Within r2SCAN+rVV10, Mg<sub>3</sub>Pd<sub>4</sub>In<sub>2</sub> (P-3m1) is found to have an average volume per atom of 16.8 Å³/atom.
Mg<sub>2</sub>BN<sub>2</sub>Br (C2/c) was studied in DFT-r2SCAN, where its average volume per atom equals 15.4 Å³/atom.
Within DFT-r2SCAN, U<sub>3</sub>Pt<sub>3</sub>Sb<sub>4</sub> (I-43d) is found to have an average volume per atom of 23.4 Å³/atom.
Sc<sub>3</sub>IrO<sub>7</sub> (Pm) was studied in DFT-r2SCAN, where its average volume per atom equals 11.2 Å³/atom.
magnesium sulphide (F-43m) was studied in r2SCAN+rVV10, where its average volume per atom equals 22.5 Å³/atom. In the lab, MgS (Fm-3m) shows a volume of 17.61 Å³/atom (diffraction).
Within DFT-r2SCAN, SrBi2Nb2O9 (Cmc21) is found to have an average volume per atom of 13.9 Å³/atom. As measured, SrBi2Nb2O9 (Cmc21) has a volume of 13.53 Å³/atom (diffraction).
Within r2SCANh, LiCu<sub>11</sub>(PO<sub>4</sub>)<sub>4</sub> (Cm) is found to have an average volume per atom of 11.4 Å³/atom.
Within r2SCAN+rVV10, HgZn<sub>4</sub>Se<sub>5</sub> (R3m) is found to have an average volume per atom of 23.6 Å³/atom.
Within DFT-r2SCAN, ZrTi<sub>5</sub>ON<sub>5</sub> (Cm) (treated as non-magnetic) is found to have an average volume per atom of 10.0 Å³/atom.
Within r2SCANh, Ga2GeSe (I-42d) is found to have an average volume per atom of 23.6 Å³/atom.
Within DFT-r2SCAN, Ca<sub>2</sub>Bi<sub>2</sub>O<sub>5</sub> (P-1) is found to have an average volume per atom of 16.6 Å³/atom.
Within DFT-r2SCAN, chalcopyrite GaAlP<sub>2</sub> is found to have an average volume per atom of 20.4 Å³/atom.
Within r2SCAN+rVV10, DyBr2Cl (C2/m) is found to have an average volume per atom of 33.3 Å³/atom.
Within DFT-r2SCAN, W23Rh48Al (Pm) (no spin) is found to have an average volume per atom of 14.3 Å³/atom.
Within DFT-r2SCAN, Tl<sub>3</sub>Cu<sub>3</sub>Ta<sub>2</sub>S<sub>8</sub> (C2) is found to have an average volume per atom of 25.1 Å³/atom.
Within r2SCAN+rVV10, Ca<sub>3</sub>Bi<sub>2</sub>Te<sub>6</sub> (R-3m) is found to have an average volume per atom of 33.5 Å³/atom.
Within DFT-r2SCAN, Nb<sub>6</sub>V<sub>3</sub>Ni<sub>3</sub>C<sub>2</sub> (Imm2) is found to have an average volume per atom of 13.6 Å³/atom.
potassium calcium iodide (Cmcm) was studied in DFT-r2SCAN, where its average volume per atom equals 40.7 Å³/atom.
La<sub>3</sub>Mg<sub>2</sub>Ag<sub>3</sub>In (Amm2) was studied in DFT-r2SCAN, where its average volume per atom equals 26.1 Å³/atom.
Hg<sub>24</sub>Zn<sub>7</sub>MoSe<sub>32</sub> (C2) was studied in r2SCAN+rVV10, where its average volume per atom equals 27.4 Å³/atom.
Sr<sub>3</sub>PbCl<sub>8</sub> (I4/mmm) was studied in DFT-r2SCAN, where its average volume per atom equals 28.5 Å³/atom.
Zn<sub>3</sub>Mn<sub>9</sub>O<sub>16</sub> (P-4m2) was studied in r2SCAN+U, where its average volume per atom equals 10.9 Å³/atom.
Within DFT-HSE06, Ba<sub>16</sub>Hf<sub>3</sub>Ti<sub>12</sub>SiO<sub>48</sub> (I4mm) is found to have an average volume per atom of 13.1 Å³/atom.
Within DFT-r2SCAN, MgCdTe<sub>2</sub> (P-4m2) is found to have an average volume per atom of 34.5 Å³/atom.